* RuIr2 in Immm, #71: r2SCAN Ru 4d PDOS at EF (states/eV/Ru atom) 0.92, Ir 5d PDOS at EF (states/eV/Ir atom) 0.79
* RbTl2UCl8 in P2/m: r2SCAN+rVV10 electron DOS mass mde 8.5 mₑ, effective density of states in the conduction band at 300 K 6.2e+20 cm^-3, CB1–CB2 separation within the CBM spin channel 0.00 eV, energy of the opposite-spin conduction band minimum above the CBM 0.29 eV, effective hole mass 8.1 mₑ, valence-band density-of-states effective mass 9.7 mₑ
* AgBiP2O7 in P2_1/c, #14: r2SCAN P 3p electron count per atom (filled states) 1.1, centroid of the occupied P 3p PDOS (E_VBM = 0) -6.26 eV, O 2p electron count per atom (filled states) 5.0, centroid of the occupied O 2p PDOS (E_VBM = 0) -3.92 eV
* RbKAu2Te2 in P-3m1, #164: r2SCAN+rVV10 ε″ (interband, 0.5 eV) 14, ε″ (interband, 0.75 eV) 8.2, ε″ (interband, 1 eV) 5.9, ε″ (interband, 1.25 eV) 4.7, ε″ (interband, 1.5 eV) 4.1, ε″ (interband, 2 eV) 3.5
* Na4HgTl3 in P-4m2, #115: r2SCAN mean net atomic charge of Na from Bader analysis 0.77 e, mean net atomic charge of Hg from Bader analysis -0.91 e, mean net atomic charge of Tl from Bader analysis -0.73 e
* V5GaSi2 in I4/mcm, #140: r2SCAN cell volume per atom 13 A^3/atom
* BaAg2CrS4 in I222, #23: r2SCAN CBM effective mass 2.60 mₑ
* Pa5Zr in C2/m, #12: r2SCAN free-carrier plasma frequency 4.75 eV, Fermi velocity vF (rms) 3.44 ×10⁵ m/s, product of electrical resistivity ρ and carrier mean free path λ 8.29 ×10⁻¹⁶ Ω m², lowest Drude plasma frequency 3.72 eV, ħω_p (max) 5.78 eV, product of resistivity and electron mean free path along the most favourable axis 6.36 ×10⁻¹⁶ Ω m²
* Ca2LuNbO6 in P21/c: r2SCAN bulk modulus K 157 GPa
* Ti4NbN4 in I4/m, #87: r2SCAN real relative permittivity (n² − k²) at 633 nm -9.0, imaginary part of the dielectric function at 633 nm 28
* Ba2Cu2O5 in Pbam, #55: r2SCAN closest Cu–O contact distance 1.83 Å, closest Ba–O contact distance 2.73 Å
* Ca3Pt2Bi3 in Cmcm, #63: r2SCAN+rVV10 real relative permittivity (n² − k²) at 633 nm 3.6, imaginary part of the dielectric function at 633 nm 16
* Ti2Pd2GaBi in I-42d, #122: r2SCAN Pugh's ratio B/G 2.72, longitudinal elastic wave velocity (vl) 4.66 km/s, transverse sound velocity 2.31 km/s, mean sound velocity vm 2.60 km/s, characteristic Debye temperature Θ 289 K, amorphous limit of the lattice thermal conductivity 0.72 W/mK
* TiSnF6 in P2/c: r2SCAN+rVV10 valence-band density-of-states effective mass 4.7 mₑ, valence band effective density of states Nv at 300 K 2.6e+20 cm^-3, energy offset between the first and second valence bands 0.00 eV
* Sr3Co2O6 in C2/m, #12: r2SCAN+U magnetic moment per atom 0.0 μB per atom [expt.: Sr3Co2O6 (R-3c): saturation moment per atom 0.4091 μB (powder, in a saturating field, SQUID magnetometry)]
* PbPd2O4 in I4_1/a, #88: r2SCAN magnetic moment per atom 0.0 μB per atom